Formula & Symmetry & Case & Functional & Volume [Å³ per atom] & lab value \\
\hline
Sn3Bi2 & Pn-3m, #224 & - & SevenNet-0 (machine-learned potential) & 39.7 & - \\
ZrTi3Si4 & Pm & - & DFT-PBE & 15.7 & - \\
AgNiAsBr & R3m, #160 & under 4.5 GPa pressure & DFT-PBE & 18.9 & - \\
TiTaSi2 & P-6m2, #187 & [001] axis strained uniaxially by -1.2% & MACE-MPA-0 (machine-learned potential) & 15.4 & - \\
Li4Cd2CS2 & P4/mmm & - & DFT-r2SCAN & 15.6 & - \\
Ge2C & Imma, #74 & - & PET-MAD-S 1.6 (machine-learned potential) & 15.2 & - \\
NbMoC2 & Pmm2, #25 & (001) in-plane biaxial strain of +1% & DFT (LDA) & 10.8 & - \\
SiO2 & P6522, #179 & - & DFT-PBEsol & 18.2 & SiO2 (P3121): volume = 12.58 Å³/atom (diffraction) \\
CuAu-ordered GaAs0.5Sb0.5 & P-4m2, #115 & [001] axis strained uniaxially by +4.5% & MACE-MPA-0 (machine-learned potential) & 27.0 & - \\
ordered W0.75Mo0.25O3 & Pmm2, #25 & [010] axis strained uniaxially by +1.6% & PET-OMAD-S (machine-learned potential) & 14.0 & - \\
KF & Fm-3m, #225 & - & DFT-r2SCAN & 18.8 & volume = 19.11 Å³/atom (diffraction) \\
BN & P-6m2, #187 & - & rev-vdW-DF2 & 5.9 & BN (F-43m): volume = 5.91 Å³/atom (diffraction) \\